DFT results

gallium(III) selenide (Ga₂Se₃) (No. 148) by PBEsol -> volume 21.8 Å^3/atom; vs lab value: Ga2Se3 (Cc): volume = 24.56 Å³/atom (diffraction)
Ni₃CoGe₂Si₂ (No. 38) by MS2 -> average DOS within approximately ±0.2 eV of the Fermi level 0.178 states/eV per atom
Zn₄Ru₂Y₃ (No. 12) by r²SCAN+D3(BJ)+SOC -> average DOS within approximately ±0.2 eV of the Fermi level 0.570 states/eV per atom
C7H5F2NO (P21), at 2 GPa by rVV10 (remark: without LO-TO splitting) -> maximum zone-center phonon frequency (no LO-TO splitting) 3190 cm⁻¹
C₂H₈CdN₂O₄Te₂ (No. 14), external pressure of 8 GPa by HSE06 -> calculated minimum direct band gap 2.992 eV, hole conductivity effective mass (directional harmonic mean) 1.323 m0
HfTe2 (P63mc) by RPA@r²SCAN -> ΔHf -0.92 eV atom⁻¹
In₇Te (No. 225), uniaxially strained by +1.6% along [111], zero transverse strain by r²SCAN+SOC (remark: doubtful: the k-mesh, or the interpolation on it, may be too coarse) -> average DOS within approximately ±0.2 eV of the Fermi level 0.359 states/eV per atom
D019 trititanium aluminide, -1% (11-20) biaxial strain by EAM (force field) -> volume 17.0 Å^3/atom; vs lab value: unstrained Ti3Al (P63/mmc): volume = 16.72 Å³/atom (300 K, diffraction)